DFT results

Crystal, Space group, System, measured, Functional, Remark, Average volume per atom [Å³/atom]
hexagonal Ga₂S₃, -, biaxially strained by -1% in the (0001) plane, "unstrained Ga2S3 (Cc): volume 21.34 Å³/atom (294 K, diffraction)", MACE-MPA-0 (machine-learned potential), -, 22.6
pyrite-type RuS2, Pa-3, at 9 GPa, RuS2 (Pa-3) at ambient pressure: volume 14.72 Å³/atom (diffraction), DFT (r2SCAN), -, 14.2
Ru₃Ta₅, "Cmmm, No. 65", -, -, hybrid DFT (HSE06), -, 16.1
O₃PbSi, "Pm3̄m, No. 221", biaxially strained by -4.5% in the (001) plane, unstrained O3PbSi (P2/c): volume 14.79 Å³/atom (diffraction), DFT (r2SCAN), -, 9.9
Hg₄MgO₅, "I4/m, No. 87", -, -, DFT-PBEsol, -, 13.5
Ga₂S₂Se, "I4₁md, No. 109", -, -, DFT-PBEsol, -, 24.4
AsGaIn₂Sb₂, "Imm2, No. 44", -, -, PET-MAD-S 1.6 (machine-learned potential), -, 30.6
SrMgZnN2, I4mm, -, -, vdW-DF-cx, -, 15.9
NaCl-type SeSr, -, -, volume 30.23 Å³/atom (diffraction), PET-OMAD-S (machine-learned potential), -, 29.7
anti-Ruddlesden-Popper Ca₄OSb₂, "I4/mmm, No. 139", -, volume 25.53 Å³/atom (diffraction), DFT-PBEsol, -, 24.8
Br₆F₃Lu₂Y, "C2/m, No. 12", -, -, r²SCAN+D3(BJ), -, 27.7
AlIrRhZn, "F4̄3m, No. 216", biaxially strained by -1.6% in the (110) plane, -, OFR2, -, 13.0
InPd₂Sr, "P6₃/mmc, No. 194", -, -, DFT (r2SCAN), -, 23.7
O₄PtSn, "P2/m, No. 10", -, -, MACE-MPA-0 (machine-learned potential), doubtful, 12.0
CTiV, "I4̄2d, No. 122", -, -, PET-MAD-S 1.6 (machine-learned potential), -, 12.0
Fe₂NiPt₅, "I4/mmm, No. 139", biaxially strained by -1.2% in the (001) plane, -, r²SCAN+rVV10, -, 13.9